## (100) orthorhombic ordered Mg0.2Zn0.8S surface (space group Imm2, orthorhombic), slab thickness = 5.7 Å
r2SCAN+D4 results
remark: doubtful: it includes the strain energy of another functional's geometry
surface energy: 0.71 J/m2

## (010) beta-Li5AlO4 surface, slab thickness = 9.6 Å
DFT (r2SCAN) results
mean distance to the nearest neighbour: 1.821 Å
distance between the film's outermost nuclei: 9.227 Å
shortest distance between two atoms: 1.738 Å

## FeRh, film with its surfaces parallel to the (110) planes, around 11 angstroms thick, outermost iron swapped out for zirconium
DFT (PBE) results
mean distance to the nearest neighbour: 2.599 Å
height between the outermost atoms: 9.204 Å
distance from a replaced site to the nearest atom of the rest of the film: 2.637 Å

## In, film with its surfaces parallel to the (0001) planes, around 8 angstroms thick, outermost indium swapped out for germanium
DFT (PBE) results
work function: 4.45 eV

## Mo2Ga5 (space group P4/mbm)
DFT (PBE) results
formation energy: -0.11 eV/atom

## trigonal In6PAs3Sb2 (space group P3m1, trigonal), Cd_In (site 1 of 6), 1 of 18 replaced
DFT (PBE) results
remark: doubtful
substitution energy: 0.48 eV

## monoclinic NbWMoS6 (space group Cm, monoclinic)
PBE+D3(BJ) results
mean spacing of the layers: 5.872 Å

## monoclinic InVSe4 (space group P2/m, monoclinic)
DFT-LDA results
net magnetic moment: 0.05 μB/atom

## (110) TiN surface, slab thickness = 13.5 Å
DFT (PBEsol) results
density of states within about 0.2 eV of the Fermi level: 0.431 states/eV per atom

## mixed-valence perovskite CsAuBr3
revTPSS results
calculated band gap: 0.77 eV
observed: band gap = 1.6 eV (optical measurement)

## (11-20) trigonal Li5Al4 surface (space group P-3m1, trigonal), slab thickness = 4.5 Å
PBE+D3(BJ) results
remark: doubtful
density of states within about 0.2 eV of the Fermi level: 0.241 states/eV per atom

## hexagonal MoSeTe (space group P63mc, hexagonal), freestanding sheet, 4L
PBE+D3(BJ) results
remark: doubtful
work function: 3.38 eV

## pyrite-type PtBi2 (space group Pa-3), (001) surface, 13.4 Å film
rev-vdW-DF2 results
density of states within about 0.2 eV of the Fermi level: 0.364 states/eV per atom

## SnS2, neutral Sn vacancy in a sheet, 36-atom cell
DFT (r2SCAN) results
electron affinity: 5.18 eV

## Hf3S4Se2, freestanding sheet
HSE06@PBE results
ionization energy: 6.29 eV

## (101) L10 NiPt surface (space group P4/mmm, tetragonal), slab thickness = 13.0 Å
DFT (r2SCAN) results
remark: doubtful
work function: 5.01 eV

## hexagonal ordered Sr3Al0.5Ga0.5N3 (space group P-6, hexagonal), neutral Vac_N (next to 1 Ga), 28-atom supercell
PBE+D3(BJ) results
remark: doubtful
net spin moment of the cell: 0.000 μB
largest spin moment on one atom: 0.000 μB

## monoclinic BiSb5Te9 (space group Cm, monoclinic), freestanding sheet, 2L
r2SCAN+D3(BJ) results
cleavage energy: 0.32 J/m2

## alpha-MoO3 (space group Pnma, orthorhombic), freestanding sheet, 1L nanosheet
DFT (PBE) results
ionization energy: 8.45 eV
observed: MoO3 (Pnma): ionisation energy = 9.5 eV

## tetragonal LaRuSi3 (space group I4mm, tetragonal)
DFT (PBEsol) results
density of states within about 0.2 eV of the Fermi level: 0.378 states/eV per atom

## hexagonal ordered NbS0.5Se1.5 (space group P-6m2, hexagonal), neutral H_i, 36-atom supercell
PBE+D3(BJ) results
remark: doubtful
density of states within about 0.4 eV of the Fermi level: 0.636 states/eV per atom

## α-Zn3P2 (space group P42/nmc), neutral H interstitial, 40-atom cell, P-rich
PET-MAD-S 1.6 (machine-learned potential) results
formation energy: 0.96 eV

## (010) orthorhombic ordered Hf0.5Ti0.5Ge surface (space group Amm2, orthorhombic), slab thickness = 3.8 Å
DFT-LDA results
mean distance to the nearest neighbour: 2.645 Å
distance between the film's outermost nuclei: 2.186 Å
shortest distance between two atoms: 2.601 Å

## (010) orthorhombic NiSi surface (space group Pmmn, orthorhombic), slab thickness = 8.2 Å
PET-OMat-S (machine-learned potential) results
surface energy: 1.66 J/m2

## (111) Au surface, slab thickness = 21.2 Å
revPBE+D3(BJ) results
density of states within about 0.2 eV of the Fermi level: 0.298 states/eV per atom

## gamma-LiAlO2, Sn_Al, 1 of 8 replaced
DFT (PBEsol) results
net spin moment of the cell: 0.926 μB
largest spin moment on one atom: 0.116 μB

## monoclinic Pb3Sn2S5 (space group C2/m, monoclinic)
DFT (r2SCAN) results
volume: 25.8 Å³/atom

## (111) L12-ordered Fe3Pt surface, slab thickness = 4.2 Å
DFT (PBE) results
calculated band gap: 0.00 eV

## monoclinic ordered Ba0.5Sr0.5TiO3 (space group Pm, monoclinic), vanadium replacing Ti (site 2 of 2), 25% V substitution
DFT (PBEsol) results
remark: doubtful: the moment doesn't fit the electron count, so bands are partly filled on this k-mesh
calculated widest gap near the Fermi level: 1.017 eV
calculated gap between filled and empty levels: 0.000 eV
observed: Ba0.5Sr0.5TiO3 (alloy, Pm-3m): optical gap = 3.96 eV (film)

## (110) Heusler Ni2MgSn surface, slab thickness = 12.9 Å
DFT (r2SCAN) results
density of states within about 0.2 eV of the Fermi level: 0.487 states/eV per atom

## (111) Cu3Au-type Pt3Zn surface, slab thickness = 11.2 Å
DFT (PBE) results
remark: doubtful: it includes the strain energy of another functional's geometry
surface energy: 1.30 J/m2

## ordered Mo0.75W0.25PBr, freestanding sheet
SevenNet-0+D3(BJ) (machine-learned potential) results
formation energy: -0.42 eV/atom